First-principles data

1. half-Heusler LuPtBi [F4̄3m]: B3LYP Debye temperature 206 K [experimental value: Debye temperature = 190 K (cubic half-Heusler, calorimetric, specific heat)]
2. Bi12TiO20 [I23]: PBEsol lattice parameter a 10.141 Å [experimental value: a = 10.176 Å (γ, bcc sillenite)]
3. aluminum antimonide (AlSb): r2SCAN+D3 (remark: of the electrons alone, at long wavelengths) refr. index 3.18, birefringence magnitude 0.000 [experimental value: refractive index = 3.2 (298 K)]
4. β-ruthenium tetraphosphide: PBE formation energy from the elements -0.47 eV/atom
5. silicon (Si): HSE06+D3 mean atomic volume 19.6 A^3/atom [experimental value: volume = 20.02 Å³/atom (diffraction)]
6. otavite (cadmium carbonate) [R3̄c]: PBE0 lattice parameter a 4.938 Å, lattice parameter c 16.481 Å [experimental value: a = 4.92, c = 16.296 Å (X-ray powder diffraction)]
7. Ba₂YGaTe₅ [Cmc2₁], based on the r²SCAN-rVV10 crystal structure: B3LYP computed Eg (direct) 1.42 eV [experimental value: band gap = 1.08 eV (powder, diffuse reflectance)]
8. paraguanajuatite (bismuth selenide): SCAN C33 23.0 GPa, C44 16.2 GPa, C66 29.5 GPa
9. LiYF4 [I41/a]: LDA incompressibility 97 GPa [experimental value: bulk modulus = 81 GPa]
10. zinc selenide (ZnSe): PBE incompressibility 57 GPa [experimental value: bulk modulus = 62 GPa (zincblende, ultrasonic)]
11. brucite Mg(OH)2 [P-3m1]: optB88-vdW effective isotropic shear modulus μ 39.5 GPa, polycrystalline Young's modulus E 94.6 GPa, Poisson coefficient ν in the isotropic approximation 0.198, C11 161 GPa, C12 45.5 GPa, C13 13.2 GPa [experimental value: shear modulus = 35.8 GPa (Brillouin elastic constants), C11 = 156.7 GPa (brucite, trigonal, single crystal, 300 K, Brillouin scattering), C12 = 44.4 GPa (brucite (CdI2-type, trigonal), single crystal, 300 K, Brillouin spectroscopy), C13 = 12 GPa (brucite, trigonal, single crystal, 300 K, Brillouin scattering)]
12. CaAl₂Si₂O₇(OH)₂·H₂O [Cmcm]: PBEsol formation energy from the elements -2.45 eV/atom [experimental value: formation enthalpy = -4869.1 kJ/mol for CaAl2Si2O7(OH)2(H2O) (lawsonite, 298 K)]
13. nickel sulfate (NiSO₄) [Cmcm]: vdW-DF3-opt2 mean atomic volume 10.6 A^3/atom [experimental value: volume = 10.68 Å³/atom (diffraction)]
14. cadmium telluride (CdTe): HSE06+D3 incompressibility 46 GPa [experimental value: bulk modulus = 42 GPa (cubic ZnS type, mean cation polyhedral modulus, equals crystal's by symmetry)]
15. barium zinc fluoride (BaZnF₄) [Cmc2₁]: MS2 C33 76.6 GPa, C44 18.4 GPa, C66 28.6 GPa
16. Ca2Fe2O5 [Pnma]: LDA mean atomic volume 11.2 A^3/atom [experimental value: volume = 12.46 Å³/atom (diffraction)]
17. heazlewoodite (nickel subsulfide): HSEsol Debye temperature 467 K
18. Na₂CdGe₂S₆ [Cc], geometry optimized with r2SCAN: r2SCANh computed Eg (direct) 3.43 eV
19. calcium hexaboride (CaB₆) [Pm3̄m]: vdW-DF3-opt2 incompressibility 154 GPa [experimental value: bulk modulus = 170 GPa (powder, synchrotron XRD in a diamond anvil cell at room temperature)]
20. MnP-type PtGe [Pnma]: HSE06+D3 formation energy from the elements -0.61 eV/atom [experimental value: formation enthalpy = -90.79 kJ/mol (direct synthesis calorimetry)]
21. FeSi-type osmium monosilicide, geometry optimized with r2SCAN: AFQMC crystal cohesive energy 7.13 eV/atom
22. chromium aluminum carbide MAX phase: r2SCAN effective isotropic shear modulus μ 134 GPa, polycrystalline Young's modulus E 317 GPa, Poisson coefficient ν in the isotropic approximation 0.183, C11 347 GPa, C12 64.6 GPa, C13 82.9 GPa [experimental value: shear modulus = 116 GPa (211 MAX phase), Young's modulus = 282 GPa (211 MAX phase), Poisson's ratio = 0.2]
23. cubic calcium titanate: optB86b-vdW lattice parameter a 3.857 Å [experimental value: a = 3.81 Å (E2_1 (perovskite type))]
24. α-Zr [P63/mmc]: revTPSS effective isotropic shear modulus μ 35.9 GPa, polycrystalline Young's modulus E 96.1 GPa, Poisson coefficient ν in the isotropic approximation 0.339, C11 151 GPa, C12 69.4 GPa, C13 69.2 GPa [experimental value: shear modulus = 35 GPa (hcp), Young's modulus = 98 GPa (hcp), Poisson's ratio = 0.33 (298 K, crystal bar), C11 = 143.4 GPa (single crystal, ultrasonic), C12 = 73.04 GPa (hcp, single crystal, 298 K), C13 = 65.3 GPa (single crystal, ultrasonic)]